Simulation summary

ScNiBi2 (space group P4/nmm), at 1 GPa
functional: DFT (PBEsol)
mean atomic volume: 21.3 Å³/atom

Ag4BaMg2 (space group I4/mmm)
functional: DFT (PBEsol)
reflectivity R(λ = 589 nm): 70.34 %
RI at 589 nm: 1.377
589 nm extinction coefficient: 3.594
193 nm extinction coefficient: 1.339

Ba2UNiO6 (space group Fm-3m)
functional: DFT (r2SCAN)
mean atomic volume: 14.5 Å³/atom

Al3C2NTi6 (space group P6322)
functional: DFT (r2SCAN)
lattice constant a: 5.264 Å
lattice parameter c: 13.61 Å
density: 4.131 g/cm³
average nearest-neighbor distance: 2.280 Å
smallest first-neighbour distance of aluminum: 2.852 Å
d_max from Al to its first coordination shell: 3.041 Å

AgTe2Zn (space group Cm)
functional: DFT (PBEsol)
mean atomic volume: 28.8 Å³/atom

Fe5Hf4Zr (space group P4/mmm)
functional: DFT (LDA)
remark: without LO-TO splitting
highest phonon wavenumber at q = 0 (without LO–TO splitting): 260 cm⁻¹

C18H12N4 (space group P-1)
functional: r²SCAN+D3(BJ)-ATM
mean atomic volume: 10.6 Å³/atom
measured: volume 11.19 Å³/atom (295 K, diffraction)

CaCoGe2Ni (space group I-4m2)
functional: hybrid DFT (HSE06)
net spin moment: 0.28 μ_B/atom

C2LaRu (space group Amm2)
functional: PET-OMAD-S (machine-learned potential)
lowest optical phonon frequency at Γ (imaginary shown as negative): 112.2 cm⁻¹

BeCd5Te6 (space group P3m1)
functional: B1WC
computed energy gap: 1.66 eV

α-caesium lead chloride, +0.5% biaxial strain in the (001) plane
functional: CHGNet 0.3.0 (machine-learned potential)
mean atomic volume: 38.2 Å³/atom
measured: unstrained CsPbCl3 (Pm-3m): volume 35.22 Å³/atom (diffraction)

BaO8Sb5 (space group P4/m)
functional: DFT (LDA)
remark: doubtful: it includes the strain energy of another functional's geometry
formation energy from the elements: -1.55 eV atom⁻¹

Au4Pd2Ti (space group C2/m)
functional: BEEF-vdW
mean atomic volume: 17.2 Å³/atom

Ni2CuAuSe8 (space group C2/m)
functional: r²SCAN+rVV10
mean atomic volume: 20.0 Å³/atom

C10H4N2S2 (space group P-1), at 2 GPa
functional: r²SCAN+D3(BJ)
lattice constant a: 3.571 Å
lattice constant b: 7.266 Å
lattice parameter c: 7.789 Å
density: 1.804 g/cm³
average nearest-neighbor distance: 1.236 Å
smallest first-neighbour distance of hydrogen: 1.078 Å

Co4Ga3Ge (space group P4/mmm)
functional: OFR2
DOS near EF (about ±0.2 eV): 0.452 states/eV per atom
spin polarization near the Fermi level: 47.47 %
largest atomic spin magnetic moment: 0.643 μB

PbSiSr (space group Pnma)
functional: DFT (r2SCAN)
DOS near EF (about ±0.4 eV): 0.484 states/eV per atom

CoOsV6 (space group Pm-3)
functional: DFT (r2SCAN)
formation energy from the elements: -0.26 eV atom⁻¹

AgRu (space group Pm-3m)
functional: DFT (PBEsol)
DOS near EF (about ±0.2 eV): 1.449 states/eV per atom
average Fermi velocity: 3.739 10⁵ m/s

niobium(IV) sulfide (NbS2), 2D slab, -1% uniaxial strain in its plane, at right angles to a shortest lattice vector
functional: WC
DOS near EF (about ±0.2 eV): 0.614 states/eV per atom
E(ε) − E(0): 0.819 meV/atom
2D uniaxial stress σ (positive in tension): -0.899 N/m

Al4Co5Si (space group P4/mmm)
functional: hybrid DFT (HSE06)
DOS near EF (about ±0.2 eV): 0.220 states/eV per atom
largest atomic spin magnetic moment: 0.970 μB

HfNaNbO6Sr (space group F-43m), +2% biaxial strain in the (001) plane
functional: SevenNet-0+D3(BJ) (machine-learned potential)
E(ε) − E(0): 12.86 meV/atom
mean in-plane stress (negative in compression): 7.443 GPa

wurtzite-derived N3PZn2, -1.2% uniaxial strain along [100]
functional: hybrid DFT (HSE06)
computed minimum direct band gap: 4.984 eV
orientationally averaged effective hole mass (harmonic average): 0.820 m₀
E(ε) − E(0): 1.402 meV/atom
tension-positive uniaxial stress: -3.521 GPa

cobalt digermanide (CoGe2) (space group I4/mmm)
functional: DFT (LDA)
remark: doubtful: it includes the strain energy of another functional's geometry
structural energy difference relative to the I4/mcm form: 340.7 meV/atom